Computed values

When RbFeF6 in R-3, #148 (lattice fixed to that of KFeF6) is calculated with vdW-DF-cx, the largest on-site spin moment is 2.274 μ_B.
When Sb7GaP2As6 in Pmm2, #25 is calculated with r2SCAN meta-GGA, the calculated band-gap energy is 0.00 eV.
We ran DFT (PBEsol) on TaNb2SiC4 in P3m1, #156 (10% unlike-species pairs, P3m1 ordering) and found that its E_f is 0.09 eV per atom.
When Ti3VO8 in Immm, #71 is calculated with HSE06 hybrid DFT, the calculated band-gap energy is 2.34 eV.
We ran r2SCAN+D3(BJ) on Mo3S4Te2 in P3m1, #156 and found that its E_f is -0.72 eV per atom.
When C3H3BrN2O3 in P21/m (+1% biaxial strain in the (100) plane) is calculated with rVV10, the CBM effective mass is 4.00 m₀.
When Zr2NbS3Te3 in P3m1 is calculated with LAK, the electronic density of states near the Fermi level (within about 0.2 eV) is 0.536 states/eV per atom.
Experiment gives CuInTe2 (I-42d) a formation enthalpy of -107.1 kJ/mol. When chalcopyrite CuInTe2 is calculated with r2SCAN meta-GGA, the E_f is -0.37 eV per atom.
When Mg3Cu2In2 in R-3m, #166 is calculated with DFT (PBEsol), the wavenumber of the lowest-lying optical phonon at the Brillouin zone centre (negative if imaginary) is 57.67 1/cm.
When CdAl4As2P2S in Pm, #6 (biaxially strained by -0.75% in the (001) plane) is calculated with MACE-MPA-0 (machine-learned potential), the average volume per atom is 22.4 Å3/atom.
We ran r2SCAN meta-GGA on TiNbSn2As2 in P4mm, #99 (biaxially strained by +4.5% in the (001) plane) and found that its strain perpendicular to the (001) plane is -2.240 %.
We ran r2SCAN+rVV10 on Ru3CuAl2 in P3m1, #156 and found that its calculated band-gap energy is 0.00 eV.
We ran DFT (PBEsol) on Mg2SiS4 in P-3m1 and found that its average volume per atom is 19.7 Å3/atom.
We ran r2SCAN meta-GGA on BaLa2O4 in Cmcm (-0.75% uniaxial strain along [100]) and found that its average volume per atom is 18.3 Å3/atom.
We ran DFT (PBEsol) on Pt4PdNi5 in P4/mmm and found that its elastic stiffness c44 is 136.3 GPa, its νH is 0.315, its longitudinal sound speed in the polycrystalline material is 4.975 km s⁻¹, its transverse wave speed cT in a polycrystalline solid is 2.584 km s⁻¹ and its ΘD (elastic) is 368.1 K.
We ran r2SCAN meta-GGA on MgMn2HfO6 in R3 and found that its hole effective mass (harmonic mean over directions) is 0.723 m₀ and its largest on-site spin moment is 4.266 μ_B.
When CoSb3Se3S5 in Cm, #8 is calculated with rev-vdW-DF2, the E_f is -0.25 eV per atom.
Experimentally, Si3N4 (P63/m) has a volume of 10.39 Å³/atom (200 K, diffraction). When γ-Si3N4 in Fd-3m is calculated with MACE-MPA-0 (machine-learned potential), the average volume per atom is 8.5 Å3/atom.
We ran WC on YRu in P63/mmc, #194 and found that its average volume per atom is 22.4 Å3/atom.
When TlGaF6 in R-3, #148 (biaxially strained by -1.5% in the (0001) plane) is calculated with PET-OMAD-S+D3(BJ) (machine-learned potential), the average volume per atom is 12.9 Å3/atom.
We ran mBJ on ScAgSe2 in P-3m1, #164 (biaxially strained by +0.75% in the (10-10) plane) and found that its calculated band-gap energy is 1.29 eV.
When Hg4SrAs2 in R-3m, #166 is calculated with LAK, the average volume per atom is 28.1 Å3/atom.
When YCo2NiGa4 in R-3m, #166 is calculated with HISS, the calculated band-gap energy is 0.00 eV.
We ran HLE16 on Pb4SSe2Te in Imma, #74 (62% unlike-species pairs, Imma ordering) and found that its hole effective mass (harmonic mean over directions) is 0.189 m₀.
When RbPbAs in P63mc, #186 is calculated with DFT (PBEsol), the hole effective mass (harmonic mean over directions) is 0.387 m₀, the GH is 12.72 GPa, the Hill Young's modulus EH is 32.13 GPa, the elastic stiffness c11 is 43.30 GPa and the elastic stiffness c12 is 16.61 GPa.
We ran HSE06 hybrid DFT on Hg2Zn3SSe4 in R3m and found that its calculated band-gap energy is 0.85 eV.
As measured, Pt5Al3 (Pbam) has a formation enthalpy of -704 kJ/mol (quoted from the de Boer and Pretorius compilations). When Pt5Al3 in Pbam, #55 is calculated with r2SCAN+SOC, the E_f is -0.92 eV per atom.
When FeIrPtGa in F-43m, #216 is calculated with HSE12s, the calculated band-gap energy is 0.00 eV.
When SiSe2 in P63/mmc, #194 is calculated with RPA@r2SCAN (remark: doubtful: it includes the strain energy of another functional's geometry), the total energy with respect to the I-42d structure is 575.9 meV atom⁻¹.
When Pd3AuSn2Sb6 in R-3 is calculated with r2SCAN+rVV10, the electronic density of states near the Fermi level (within about 0.4 eV) is 0.433 states/eV per atom.
When CuF3 in C2/m, #12 (+4.5% shear, axes [010] and [001]) is calculated with DFT-LDA (remark: doubtful: a missing or small moment may come from starting with too little spin, or none), the largest on-site spin moment is 0.000 μ_B.
When Hf4ZrIr5 in P4/mmm, #123 is calculated with r2SCAN meta-GGA, the calculated band-gap energy is 0.00 eV.